crystal & symmetry & functional & result & expt. \\
\hline
2H-GaAgO$_2$ & - & DFT-PBEsol & shear modulus (Hill average) 49.31 GPa; Young's modulus (Hill average) 133.8 GPa; elastic constant C11 243.8 GPa; elastic constant C12 90.28 GPa; elastic constant C13 83.97 GPa & - \\
CaCN$_2$ & No. 166 & DFT-PBEsol & shear modulus (Hill average) 19.83 GPa; Young's modulus (Hill average) 54.65 GPa; elastic constant C11 102.8 GPa; elastic constant C12 38.19 GPa; elastic constant C13 56.49 GPa & - \\
lonsdaleite (C) & P63/mmc & PET-OMAD-S (machine-learned potential) & shear modulus (Hill average) 491.3 GPa; Young's modulus (Hill average) 1067 GPa; elastic constant C11 1122 GPa; elastic constant C12 133.4 GPa; elastic constant C13 18.92 GPa; elastic constant C33 1277 GPa & C (diamond, Fd-3m): shear modulus = 535 GPa, Young's modulus = 1000 GPa (298 K) \\
Nb$_2$TiN$_3$ & No. 187 & MACE-MPA-0 (machine-learned potential) & shear modulus (Hill average) 144.3 GPa; Young's modulus (Hill average) 380.3 GPa; elastic constant C11 601.6 GPa; elastic constant C12 216.0 GPa; elastic constant C13 193.1 GPa; elastic constant C33 719.9 GPa & - \\
CuCaN & No. 194 & DFT-PBEsol & shear modulus (Hill average) 52.91 GPa; Young's modulus (Hill average) 136.6 GPa; elastic constant C11 208.5 GPa; elastic constant C12 114.3 GPa; elastic constant C13 53.97 GPa; elastic constant C33 150.2 GPa & - \\
GaSrSiH & No. 156 & PET-OMAD-S (machine-learned potential) & shear modulus (Hill average) 38.60 GPa; Young's modulus (Hill average) 92.88 GPa; elastic constant C11 133.0 GPa; elastic constant C12 35.83 GPa; elastic constant C13 26.06 GPa; elastic constant C33 62.02 GPa & - \\
B2 InRh & - & PET-OMAD-S (machine-learned potential) & shear modulus (Hill average) 31.84 GPa; Young's modulus (Hill average) 89.48 GPa; elastic constant C11 165.1 GPa; elastic constant C12 153.6 GPa; elastic constant C44 80.61 GPa; Poisson's ratio (Hill average) 0.405 & - \\
A15 V3Ge & Pm-3n & PET-OMAD-S (machine-learned potential) & shear modulus (Hill average) 70.49 GPa; Young's modulus (Hill average) 186.3 GPa; elastic constant C11 281.9 GPa; elastic constant C12 120.4 GPa; elastic constant C44 64.35 GPa; Poisson's ratio (Hill average) 0.322 & C11 = 286.6 GPa (A15, single crystal, 77 K), C12 = 104.2 GPa (single crystal, 300 K, ultrasonic pulse technique), C44 = 69.8 GPa (at room temperature, by ultrasonic pulses, on a single crystal) \\